## Gd2Co2B3C [P1, no. 1], at 3 GPa
MACE-MPA-0 (machine-learned potential) results
average volume per atom: 12.9 Å³/atom

## BaCa3S4 [P4/mmm, no. 123]
MS0 results
average volume per atom: 26.3 Å³/atom

## Cr3Os [Pm-3n, no. 223]
PBEsol results
average volume per atom: 12.1 Å³/atom
experiment: volume 12.85 Å³/atom (diffraction)

## BaAgIn6 [P4/mmm, no. 123]
SOGGA results
average volume per atom: 26.4 Å³/atom

## TaW6Mo [P4/mmm]
SevenNet-0 (machine-learned potential) results
average volume per atom: 16.4 Å³/atom

## Hg2Cd3S3Se2 [Imm2, no. 44]
MACE-MPA-0 (machine-learned potential) results
average volume per atom: 28.2 Å³/atom

## Ba2LaTaO6 [R-3, no. 148], -0.75% uniaxial strain along [1-100]
r2SCAN results
average volume per atom: 16.2 Å³/atom

## GaAl5P5As [P3m1, no. 156]
PBEsol results
average volume per atom: 20.8 Å³/atom

## LaIrPtSi2 [P4/nmm, no. 129]
r2SCAN results
average volume per atom: 17.9 Å³/atom

## Sc2AsTe [P63/mmc]
PBEsol results
average volume per atom: 22.0 Å³/atom

## monoclinic Ag2CO3, +0.75% uniaxial strain along [100]
PET-MAD-S 1.6 (machine-learned potential) results
average volume per atom: 12.6 Å³/atom
experiment: unstrained Ag2CO3 (P21/m): volume 12.57 Å³/atom (diffraction)

## Ti4O5 [I4/m, no. 87], +3% uniaxial strain along [001]
PET-OMAD-S (machine-learned potential) results
average volume per atom: 10.0 Å³/atom

## PbZn6S7 [R3m, no. 160]
PET-OMat-S+D3(BJ) (machine-learned potential) results
average volume per atom: 21.0 Å³/atom

## Ca2V2Ni11Pd [I4/mmm, no. 139], at 2 GPa
PBEsol results
average volume per atom: 12.2 Å³/atom

## C2N2 [Pbca, no. 61], at 0.5 GPa
HSE06+D3 results
average volume per atom: 16.4 Å³/atom

## Pb7SnSe8 [Fm-3m], -0.5% biaxial strain in the (001) plane
HSE06 results
average volume per atom: 28.8 Å³/atom

## monoclinic Y2O3 [C2/m], at 20 GPa
PBEsol results
average volume per atom: 12.0 Å³/atom
experiment: Y2O3 (Ia-3) at ambient pressure: volume 14.81 Å³/atom (diffraction)

## Cs4K2SbP [P-6m2, no. 187]
PBEsol+D3(BJ) results
average volume per atom: 41.0 Å³/atom

## HfSe2 [R-3m, no. 166]
HSE06+D3 results
average volume per atom: 26.2 Å³/atom

## Ir6SnGe [P42/mcm, no. 132]
SevenNet-l3i5 (machine-learned potential) results
remark: doubtful: it relaxed to a cell whose proportions differ from the given one's by over 8%
average volume per atom: 15.2 Å³/atom

## VSi2C3 [P3m1], at 6 GPa
r2SCAN results
average volume per atom: 10.4 Å³/atom

## KTiSe2 [C2/c, no. 15]
r2SCAN results
average volume per atom: 30.9 Å³/atom

## LiAgScAlSe4 [Aem2]
r2SCAN results
average volume per atom: 25.4 Å³/atom

## InCuSe [R-3m, no. 166]
N12 results
average volume per atom: 24.1 Å³/atom
experiment: InCuSe (F-43m): volume 16.16 Å³/atom (diffraction)

## In3Al3Se2Te4 [Cm, no. 8], +1% biaxial strain in the (001) plane
HSE06+D3 results
average volume per atom: 32.9 Å³/atom

## KLiSn4Br10 [I422, no. 97]
r2SCAN results
average volume per atom: 31.2 Å³/atom

## Mg2Hg6S5Se3 [P3m1, no. 156], +2.4% biaxial strain in the (11-20) plane
PBEsol results
average volume per atom: 26.6 Å³/atom

## Ta3V3In2 [I4mm, no. 107]
SOGGA results
average volume per atom: 16.6 Å³/atom

## Cd3HgSe4 [Pm, no. 6], -2.4% biaxial strain in the (100) plane
PET-MAD-S 1.6 (machine-learned potential) results
average volume per atom: 28.3 Å³/atom

## Sb2SO6 [Ccce, no. 68]
PBEsol results
average volume per atom: 12.4 Å³/atom

## B2 WMo
TPSS results
average volume per atom: 15.7 Å³/atom

## La2BiTe [Pmmn, no. 59]
PBEsol results
average volume per atom: 34.0 Å³/atom